| compound | symmetry | experiment | theory | enthalpy of formation [eV per atom] |
|---|---|---|---|---|
| PtCu3Al6 | Pm | - | PET-MAD-S 1.6 (machine-learned potential) | -0.43 |
| KBrF4 | I4/mcm, tetragonal | formation enthalpy -967.4 kJ/mol (quoted from Shagalov's 2010 dissertation) | PET-MAD-S 1.6 (machine-learned potential) | -1.80 |